Calculated properties

r2SCAN run on CoCuNi₂ (space group P2/m, no. 10) finished: volume = 10.8 Å³ per atom
PBEsol+DMFT run on La₃YCo₄ (space group Imm2, no. 44) finished: largest lasting moment of a d shell in the paramagnet = 0.520 μB, largest instantaneous moment of a d shell = 1.509 μB, mass enhancement of the quasiparticles = 1.920
HSE06 run on Fr₅HF₄ (space group I4/m, no. 87) finished: calculated band gap = 3.82 eV
HSE06 run on LiCdPTe₄ (space group I4̄, no. 82), -2.4% uniaxial strain along [110], other dimensions held finished: calculated smallest direct gap = 1.840 eV, energy relative to the unstrained cell = 1.660 meV/atom, uniaxial stress, positive in tension = -0.653 GPa
rVV10 run on ZrS₂ (space group R3̄m, no. 166), -0.5% biaxial strain in the (0001) plane (remark: without LO-TO splitting) finished: highest zone-center phonon frequency = 335 cm⁻¹ [experiment: unstrained ZrS2 (P-3m1): highest zone-centre phonon 335 cm⁻¹ (Raman at room temperature)]
PBEsol run on Mo₂O₃ (space group R3̄c, no. 167), +1.5% uniaxial strain along [11-20] finished: density of states within about 0.2 eV of the Fermi level = 0.161 states/eV per atom, energy relative to the unstrained cell = 2.215 meV/atom, uniaxial stress, positive in tension = 4.550 GPa
DD-r²SCANH run on Na4GaI5 (space group C2/m) finished: calculated band gap = 4.85 eV
HISS run on NiAg₂In (space group I4/mmm, no. 139) finished: volume = 16.5 Å³ per atom
r2SCAN run on Ce₆Ga₂ON (space group Fm3̄m, no. 225) (remark: doubtful) finished: volume = 23.4 Å³ per atom
vdW-DF-cx run on CoI₃ (space group R3̄, no. 148), at 1.5 GPa finished: lowest optical phonon at the zone centre (negative if imaginary) = 69.37 cm⁻¹
WC run on AuInO₂ (space group R3̄m, no. 166) finished: density of states within about 0.2 eV of the Fermi level = 0.173 states/eV per atom, mean Fermi velocity = 1.885 10⁵ m/s
r2SCAN run on InAl₂PN₂ (space group P3m1, no. 156) (remark: without LO-TO splitting) finished: highest zone-center phonon frequency = 751 cm⁻¹
r2SCAN run on TaIrAl (space group I4mm) finished: volume = 15.2 Å³ per atom
LDA run on CdSnCl₆ (space group R3̄, no. 148) finished: volume = 23.1 Å³ per atom
r²SCAN+SOC run on HfSnSi2CGe3 (space group Cm) finished: formation energy = 0.22 eV per atom
HSE06 run on CsSbN (space group C2/m) (remark: doubtful: it relaxed to a cell whose proportions differ from the given one's by over 8%) finished: volume = 40.9 Å³ per atom
r2SCAN run on SrCdSi (space group P6₃/mmc, no. 194), on the lattice of SrZnSi finished: density of states within about 0.2 eV of the Fermi level = 0.286 states/eV per atom
r2SCAN run on LiBaSrO₆I (space group R3, no. 146) (remark: doubtful; without LO-TO splitting) finished: highest zone-center phonon frequency = 717 cm⁻¹
PET-OMAD-S (machine-learned potential) run on MgTiIrTl (space group F4̄3m, no. 216) finished: lowest optical phonon at the zone centre (negative if imaginary) = 125.1 cm⁻¹
r2SCAN run on B4 MgSe, +1.5% biaxial strain in the (11-20) plane finished: volume = 26.7 Å³ per atom
r2SCAN run on Ti₃Cu (space group Pm3̄n, no. 223) finished: formation energy = -0.06 eV per atom
r²SCAN+rVV10 run on 2H-MoTe₂ (space group P6₃/mmc, no. 194), -0.5% uniaxial strain along [11-20] finished: energy relative to the unstrained cell = 0.277 meV/atom, uniaxial stress, positive in tension = -0.593 GPa
LDA (VWN) run on VFeIrPt (space group Pmmm) (remark: doubtful) finished: net magnetic moment = 0.33 μB per atom
PBEsol run on NaKTl2Br4 (space group Cmmm) finished: transverse speed of sound in a polycrystal = 1.280 km/s, elastic Debye temperature = 132.7 K